Simulation summary

MACE-MPA-0+D3(BJ) (machine-learned potential) run on W4Se7Te in P3m1, neutral W vacancy (site 3 of 4), 36-atom cell, from the pure elements finished: E_f = 3.17 eV
r²SCAN run on FeLiO₂(112̄0) in #166, 8.4 Å film (remark: doubtful: it includes the strain energy of another functional's geometry) finished: specific surface energy = 1.36 J m-2
vdW-DF-C09 run on PtSnSSe₃ in #156, Br(S), 1 in 4 finished: electronic density of states near the Fermi level (within about 0.4 eV) = 0.167 states/eV per atom
r²SCAN+D4 run on Bi₂Te₂S in #166, two-dimensional structure, 3 layers finished: direction-averaged hole mass m_h (harmonic mean) = 0.532 mₑ
r²SCAN run on GaBPAs in #160, neutral B(P), 28-atom cell, from the pure elements (remark: doubtful: it includes the strain energy of another functional's geometry) finished: E_f = 2.24 eV
HSE06@PBE run on AlGa₂In₃N₆ in #156 finished: theoretical largest E_g near the Fermi energy = 1.352 eV, theoretical energy gap between occupied and unoccupied states = 1.352 eV
GGA-PBE run on FeAs₂(100) in #58, 15.8 Å film (remark: doubtful: it includes the strain energy of another functional's geometry) finished: specific surface energy = 2.03 J m-2
LDA run on delta3-MoN finished: electronic density of states near the Fermi level (within about 0.4 eV) = 0.391 states/eV per atom
PET-OMat-S (machine-learned potential) run on AlInN2 in P-4m2 finished: Voigt–Reuss–Hill shear modulus = 80.49 GPa, Young's modulus (Voigt–Reuss–Hill average) = 205.3 GPa, energy of mixing ΔE_mix (reference states: InN and AlN, both in space group F4̄3m) = 62.09 meV per atom, Hill-averaged Poisson ratio = 0.275, polycrystalline longitudinal elastic wave velocity v_l = 6.948 km s⁻¹, polycrystalline transverse sound velocity = 3.870 km s⁻¹
GGA-PBEsol run on NiAs-type VP(112̄0) in #194, 12.4 Å film finished: electronic density of states near the Fermi level (within about 0.2 eV) = 0.771 states/eV per atom
r²SCAN run on stishovite (SiO2) in P42/mnm, neutral Si vacancy, 24-atom cell (remark: doubtful) finished: net magnetic moment of the simulation cell (spin only) = 3.955 μB
SevenNet-0 (machine-learned potential) run on In₂SbP in #156 finished: bulk modulus = 37 GPa
PET-OMat-S (machine-learned potential) run on ZrSc5GaTe2 in Amm2 finished: Voigt–Reuss–Hill shear modulus = 39.54 GPa, Young's modulus (Voigt–Reuss–Hill average) = 100.7 GPa, highest Γ-point phonon frequency of the simulation cell = 258.9 cm^-1, energy of mixing ΔE_mix (reference states: Sc₆GaTe₂ and Zr₆GaTe₂, both in space group P6̄2m) = -3.637 meV per atom, Hill-averaged Poisson ratio = 0.273, polycrystalline longitudinal elastic wave velocity v_l = 4.920 km s⁻¹
SevenNet-0 (machine-learned potential) run on SnZrGeSiO₈ in #6 finished: Debye temperature from elastic constants = 632.0 K
GGA-PBE run on B33 NiZr, W(Zr), 1 in 12 finished: lattice parameter along the a axis = 3.283 Å, unit-cell edge length b = 9.906 Å, length of lattice vector c = 4.059 Å, ⟨d⟩ from the doped site to its 7 NNs = 2.599 Å, volume change per atom = -1.774 %
GGA-PBE run on Pd₂MoNbSi₂(100) in #31, 7.4 Å film finished: mean NN distance = 2.450 Å, slab thickness d between the centres of the outermost atoms = 5.797 Å, shortest interatomic distance d_min = 2.375 Å
PBE+D3(BJ) run on clinopyroxene MgGeO₃(001), 10.3 Å film finished: theoretical minimum vertical band gap = 2.010 eV [experiment: bulk MgGeO3 (Pbca): optical gap 5.68 eV (polycrystal, 295 K, diffuse reflectance)]
GFN1-xTB (tight binding) run on Si4Ge3C in P-43m, neutral C-on-Ge antisite, 32-atom cell finished: electronic density of states near the Fermi level (within about 0.4 eV) = 0.135 states/eV per atom
r²SCAN run on half-Heusler BiPtLa, neutral Hᵢ, 24-atom cell, from the pure elements (remark: doubtful) finished: E_f = 0.77 eV
GGA-PBE run on ZrHfPb₂O₆ in #123 finished: cell volume per atom = 14.5 Å^3/atom
PET-OMAD-S (machine-learned potential) run on V₂NbAs in #40 finished: Voigt–Reuss–Hill shear modulus = 90.35 GPa, Young's modulus (Voigt–Reuss–Hill average) = 231.9 GPa, highest Γ-point phonon frequency of the simulation cell = 293.7 cm^-1, energy of mixing ΔE_mix (reference states: V₃As and Nb₃As, both in space group Pm3̄n) = 59.06 meV per atom
PBE+D3(BJ) run on WTaSSe₃ in #156, neutral Cuᵢ, 24-atom cell finished: electronic density of states near the Fermi level (within about 0.4 eV) = 0.279 states/eV per atom
GGA-PBE run on NbTaO₅ in #11, P(O) (next to 1 Nb and 1 Ta), 1 in 20 finished: lattice parameter along the a axis = 3.944 Å, unit-cell edge length b = 3.836 Å, length of lattice vector c = 13.66 Å, ⟨d⟩ from the doped site to its 2 NNs = 2.370 Å, volume change per atom = 3.797 %
revPBE run on Ga₃Te₄ in #227, Zn(Ga) (4-fold site), 16.7% Zn finished: electronic density of states near the Fermi level (within about 0.4 eV) = 0.250 states/eV per atom